r2SCAN predicts that Sr4ZrTi3O12 [Pmmm] has a m_e* of 0.68 m_e. LDA gives Sn2S2SeTe [P3m1] (+2% equibiaxial strain in (0001), other strain components zero) an electronic density of states near the Fermi level (within about 0.2 eV) of 0.250 states/eV per atom, an elastic strain energy of 7.738 meV atom⁻¹ and a half-trace of the in-plane stress tensor (compression negative) of 2.406 GPa. PBE+SOC predicts that MgCdSe2 [P3m1] has a m_e* of 0.13 m_e. r2SCAN gives HfZrO4 [P-4m2] (under an applied pressure of 2 GPa) a theoretical minimum vertical band gap of 4.940 eV. LDA predicts that Mn2ZrTiO6 [R3] has a net magnetic moment μ of 0.0 μB per atom. PBEsol gives Nb3TaC4 [R-3m] (remark: doubtful: it includes the strain energy of another functional's geometry) a ΔE_f of -0.7 eV/atom. HSE06@PBE predicts that SnO [Pmn21] has a theoretical band-gap energy of 2.2 eV. In the lab, SnO (P4/nmm) shows a band gap of 0.7 eV (indirect, optical absorption). PBEsol gives KBrF4 [I4/mcm] a ΔE_f of -1.7 eV/atom. Measurements on KBrF4 (I4/mcm) find a formation enthalpy of -967.4 kJ/mol (quoted from Shagalov's 2010 dissertation). optB88-vdW predicts that LiInI4 [R-3m] has an electronic density of states near the Fermi level (within about 0.4 eV) of 0.814 states/eV per atom. RPBE+D3 predicts that GaAlP2 [P-4m2] has a reciprocal of the direction-averaged inverse hole effective mass of 0.290 m_e. LDA gives CdSn5O6 [Cm] a lowest zone-centre optic mode frequency (negative when imaginary) of 58.14 cm^-1. PBEsol predicts that RbLiTa2O6 [Pmm2] has a m_e* of 0.46 m_e. PET-OMat-S (machine-learned potential) predicts that W5Ta [Cmmm] has a bulk modulus K of 276 GPa. GFN1-xTB (tight binding) predicts that PbSi5C6 [P3m1] has a bulk modulus K of 184 GPa. HSE06@PBE gives CsNaCl2 [R-3m] (biaxial ε_∥ = -1.5%, (0001) plane) a theoretical band-gap energy of 5.9 eV. rSCAN predicts that SnAl2 [Immm] has an electronic density of states near the Fermi level (within about 0.2 eV) of 0.423 states/eV per atom and a mean Fermi velocity ⟨v_F⟩ of 14.77 10⁵ m/s.